[DFT-r2SCAN] monoclinic RbNaZnSe2 (C2/c), lattice parameters set to RbNaZnS2 values: electron effective mass = 0.24 m_0
[PET-OMAD-S+D3(BJ) (machine-learned potential)] WMo2S2Se4 (Cm): G_Hill = 47.59 GPa, E_VRH = 117.5 GPa, ν_VRH = 0.235
[rev-vdW-DF2] rhombohedral Ba2BiTaO6 (R-3), at a pressure of 6 GPa: theoretical smallest direct gap = 2.464 eV [observed: Ba2BiTaO6 (R-3): band gap = 3.2 eV (film, 40 nm, optical absorption)]
[DFT (LDA)] rhombohedral CoPd5 (R32): average volume per atom = 13.7 A^3/atom
[DFT-r2SCAN] orthorhombic Bi2Se3 (Pnma): hole eff. mass (directional harmonic avg.) = 0.562 m_0 [observed: Bi2Se3 (R-3m): hole mass = 0.25 m_e (cyclotron mass, B perpendicular to c)]
[DFT-PBEsol] tetragonal W4Mo3 (I4/mmm), [110] axis strained uniaxially by -1%: average volume per atom = 15.5 A^3/atom
[PET-OMat-S (machine-learned potential)] KMn2S2 (I4/mmm): average volume per atom = 17.8 A^3/atom
[v2-sregTM] Fe2Li6CuAg (Cm): magnetic moment = 0.51 Bohr magnetons per atom